epsilon-MoO3, N at the O position (N_{O}) (2-fold site), x_N = 16.7% / LDA / theoretical max. energy gap near EF: 0.762 eV / theoretical highest occupied to lowest unoccupied eigenvalue gap: 0.000 eV [experimental value: undoped MoO3 (orthorhombic alpha-MoO3, Pnma): band gap 3.2 eV]
MoGeSi(0 1 0) surface in #11, film thickness 6.8 Å / PET-OMAD-S (machine-learned potential) / E_surf: 2.23 J m⁻²
Hf2PtCu(1 1 0) surface in #123, film thickness 4.7 Å / optB88-vdW / density of states within about 0.2 eV of the Fermi energy: 1.319 states/eV per atom
KNaTa2O6 in #123, N at the O position (N_{O}) (4-fold site), 1/24 substitution / PBEsol / theoretical max. energy gap near EF: 1.224 eV / theoretical highest occupied to lowest unoccupied eigenvalue gap: 0.313 eV
In4AlAs5 in I-4m2, (100) surface, 8.5 Å film / r2SCAN (remark: doubtful: it includes the strain energy of another functional's geometry) / E_surf: 0.61 J m⁻²
NaAuO2(1 0 0) surface in #12, film thickness 11.9 Å / LDA / VBM depth below vacuum: 5.88 eV
RhCo2 in P-3m1, (10-10) surface, 6.8 Å film / PBE / density of states within about 0.2 eV of the Fermi energy: 1.386 states/eV per atom / spin polarization near the Fermi level: -42.27 % / largest atomic spin magnetic moment: 1.956 μ_B
rutile TiO2 in P42/mnm, neutral Ti vacancy, 24-atom cell / HSEsol / theoretical max. energy gap near EF: 1.533 eV / theoretical highest occupied to lowest unoccupied eigenvalue gap: 0.329 eV / total spin moment per cell: 4 μ_B / largest atomic spin magnetic moment: 0.782 μ_B [experimental value: undoped TiO2 (rutile, P42/mnm): band gap 3.05 eV (crystalline)]
hexagonal CdTe, In at the Cd position (In_{Cd}), 1/18 substitution / PBE0 / total spin moment per cell: 0.997 μ_B / largest atomic spin magnetic moment: 0.121 μ_B
ScInGa2O6 in #146, Zn at the In position (Zn_{In}), 1/4 substitution / PBEsol / a-axis lattice constant: 5.170 Å / lattice parameter c: 14.02 Å / average distance from the impurity site to the 6 nearest atoms: 2.163 Å / volume change per atom: -0.952 %
W3MoS8 in P-6m2, neutral S-on-W antisite (site 2 of 2), 48-atom cell / HSE06@PBE (remark: doubtful) / theoretical max. energy gap near EF: 0.502 eV [experimental value: Mo0.25W0.75S2 (alloy, P63/mmc): band gap 2.27 eV (1 layer, 300 K, scanning tunnelling spectroscopy)]
TiS2 in P63/mmc, sheet, 1 layer / LDA / theoretical band gap Eg: 0.60 eV [experimental value: TiS2 (P-3m1): band gap 1.0 eV (film, 1 layer, ARPES)]